Calculated properties

In4Cu (space group I4/mmm) by PET-OMat-S (machine-learned potential) (remark: doubtful: it relaxed to a cell whose proportions differ from the given one's by over 8%) → cell volume per atom 23 Å3/atom
AlCu (space group Pmmn) by PBE+D3(BJ) → calculated band gap Eg 0.0 eV [experiment: AlCu (C2/m): band gap 0 eV (metallic, no gap)]
Ta2SnMgO8 (space group Amm2) by hybrid DFT (HSE06) → calculated direct gap Eg,dir 3.811 eV
SnSSe (space group Cc), +0.8% uniaxial strain along [010] by GLLB-SC → calculated band gap Eg 2.9 eV [experiment: SnSSe (alloy, P-3m1): band gap 1.59 eV (nanostructure, diffuse reflectance)]
HfSnS2Se2 (space group Pm), at 4 GPa by PBE+D3(BJ) → length of lattice vector a 5.601 Å, b-axis lattice constant 3.641 Å, unit cell dimension c 6.392 Å, density 6.617 g/cm3, average nearest-neighbour interatomic distance 2.567 Å, minimum first-shell coordination distance d_min of Se 2.656 Å
rutile vanadium(IV) oxide, +2% biaxial strain in the (001) plane, other dimensions held by DFT (PBEsol) → net magnetization 0.3 μB per atom
NiCoIr10Mg4B4 (space group P4/m), -3.6% biaxial strain in the (001) plane, other dimensions held by DFT (r2SCAN) → calculated band gap Eg 0.0 eV
MgEu (space group Pm-3m), -3% uniaxial strain along [001], other dimensions held by DFT (r2SCAN) (remark: doubtful) → DOS within ~0.2 eV of EF 1.496 states/eV per atom, spin polarization ratio near the Fermi energy 52.12 %
α-CsCl (space group Pm-3m) by PET-MAD-S 1.6 (machine-learned potential) (remark: without LO-TO splitting) → highest optical phonon frequency at Γ 95 cm^-1 [experiment: CsCl (Pm-3m): highest zone-centre phonon 101 cm⁻¹ (film, far-infrared transmission)]
elemental selenium (Se) (space group P3_121) by PBE+D3(BJ) → density 5.365 g/cm3, average nearest-neighbour interatomic distance 2.444 Å, length of lattice vector a 4.061 Å, unit cell dimension c 5.134 Å, mean bond length between the Se site and its 2 nearest neighbours 2.444 Å [experiment: density 4.809 g/cm³ (gray, 298 K), a = 4.364, c = 4.959 Å (hexagonal, 299 K, X-ray diffraction)]
Pt3Ru3La2B4 (space group P6/mmm) by PET-OMat-S (machine-learned potential) → elastic stiffness constant C44 87.70 GPa
MoTi3N2 (space group Imm2), +1.5% uniaxial strain along [010] by MS2 → DOS within ~0.2 eV of EF 0.708 states/eV per atom
vanadium(IV) selenide (VSe2) (space group P-3m1), on the lattice of HfSe2 by DFT (LDA) → net magnetization 0.4 μB per atom
NbTaCN (space group P4/mmm), +3% uniaxial strain along [001] by PET-OMAD-S (machine-learned potential) → cell volume per atom 11 Å3/atom
GaAlO3 (space group Cm) by DFT (r2SCAN) → ΔHf -2.7 eV atom⁻¹
LiNbCl6 (space group R-3), -1.6% uniaxial strain along [0001] by DFT (LDA) → conduction-band effective mass 1.36 m₀
BP, sheet by revPBE+D3(BJ) → valence band maximum below the vacuum level 5.1 eV
Ni3Ru3ZrSc (space group P-4m2) by DFT (PBEsol) → cell volume per atom 14 Å3/atom
BaGeCO (space group P3m1), on the lattice of PbGeCO by AM05 → DOS within ~0.2 eV of EF 1.015 states/eV per atom, mean magnitude of the group velocity on the Fermi surface 2.187 10⁵ m/s
AlSc2GaB2N6 (space group Cm), -2% uniaxial strain along [100] by DFT (PBE) → first-shell Sc bond distance (max.) 2.582 Å, mean transverse strain ε_trans 0.513 %
AlGa5N6 (space group Cm), -1.2% uniaxial strain along [010] by SevenNet-l3i5 (machine-learned potential) → strain energy per atom 1.376 meV/atom, uniaxial tensile stress (negative in compression) -3.198 GPa
AlInAsSb (space group P3m1) by PBE+D3(BJ) → elastic stiffness constant C44 21.13 GPa, Poisson's ratio (Voigt–Reuss–Hill average) 0.285, estimated Vickers hardness (empirical correlation) 4.043 GPa, aggregate compressional wave velocity VP 4.283 km s⁻¹, polycrystalline transverse sound velocity 2.349 km s⁻¹, θD from elastic constants 253.9 K
ScY3O6 (space group R3), +0.5% biaxial strain in the (10-10) plane by DFT (PBEsol) → strain energy per atom 0.368 meV/atom, average in-plane stress (tensile positive) 1.106 GPa
Ni5Ru2Ge2Si2 (space group P3m1) by MACE-MPA-0 (machine-learned potential) → elastic stiffness constant C44 23.98 GPa, Poisson's ratio (Voigt–Reuss–Hill average) 0.392, aggregate compressional wave velocity VP 5.190 km s⁻¹, polycrystalline transverse sound velocity 2.190 km s⁻¹, θD from elastic constants 314.4 K
Zr2LaNaO6 (space group I-42m), +1.5% biaxial strain in the (001) plane by DFT (PBE) → cell volume per atom 14 Å3/atom
half-Heusler lithium zinc arsenide (space group F-43m) by DFT (LDA) → lowest Γ-point phonon frequency excluding acoustic modes (imaginary reported as negative) 189.8 cm^-1
NiPt2CoSi4 (space group Pm), at 6 GPa by WC → DOS within ~0.2 eV of EF 0.282 states/eV per atom
Mg2V2Nb2O9 (space group P-3c1) by DFT (r2SCAN) → largest local magnetic moment (spin contribution) 2.450 μ_B
HgZn3Se2Te2 (space group P3m1), +1.5% biaxial strain in the (0001) plane by DFT (PBE) → calculated band gap Eg 0.0 eV
Ga3In3P2As4 (space group Cm) by DFT (PBEsol) → ΔHf -0.2 eV atom⁻¹
mercury(II) telluride (HgTe) (space group F-43m) by DFT (PBE) → compression modulus 35 GPa [experiment: bulk modulus 47.59 GPa]
SnMgO2 (space group P4mm), at 4 GPa by rev-vdW-DF2 → calculated direct gap Eg,dir 1.636 eV